Ta3WN4 (space group Imm2), -2% biaxial strain in the (010) plane / r²SCAN / volume per atom: 10.3 Å³ per atom
cubic ZrCo2 (space group No. 227), +1% biaxial strain in the (001) plane / EAM (force field) / volume per atom: 14.0 Å³ per atom; vs expt.: unstrained ZrCo2 (Fd-3m): volume = 13.89 Å³/atom (diffraction)
trigonal Sn3S2Se (space group No. 164), on the lattice of Cd3S2Se / PET-OMat-S (machine-learned potential) / c11: 153.8 GPa / c12: 77.85 GPa / c13: 109.6 GPa / c33: 98.94 GPa / c44: 74.51 GPa
trigonal TiO2 (space group No. 152) / PBE+U / theoretical minimum direct energy gap: 3.630 eV; vs expt.: TiO2 (anatase, I41/amd): smallest direct gap = 3.98 eV (experiment quoted from earlier work)
trigonal Hg3S2Se (space group No. 156) / PBEsol / c44: 12.98 GPa / Hill-averaged Poisson ratio: 0.378 / vL (polycrystal): 3.151 km/s / polycrystalline transverse sound velocity: 1.398 km/s / Debye temperature from elastic constants: 157.2 K
HfTiGe2Si2 (space group F222), -1% uniaxial strain along [100] / PBEsol / DOS near EF (about ±0.2 eV): 0.349 states/eV per atom / uniaxial stress (+ tensile, − compressive): -2.535 GPa
hexagonal Na3Bi (space group P63/mmc) / r²SCAN / theoretical band gap: 0.30 eV; vs expt.: Na3Bi (6-layer polytype, P63/mmc): band gap = 0.07 eV (film, 3 layers, 4.5 K, scanning tunnelling spectroscopy)
AlBAs2 (space group P-4m2) / PBE+D3(BJ) / G_VRH: 63.94 GPa / isotropic Young's modulus in the Voigt–Reuss–Hill (VRH) scheme: 155.5 GPa / c11: 182.4 GPa / c12: 21.62 GPa / c13: 57.97 GPa
tetragonal GeS2 (space group No. 122), -0.5% biaxial strain in the (110) plane / LDA / electron effective mass: 0.64 mₑ
BiSbSe3, two-dimensional structure / PBE / electron affinity: 5.05 eV
cubic Sr2HfFeO6 (space group No. 225), spins ferromagnetic / r²SCAN / volume per atom: 12.1 Å³ per atom
trigonal CdHgZn6S8 (space group No. 156) / PBE / harmonic average of the effective mass of holes over crystal directions: 0.478 mₑ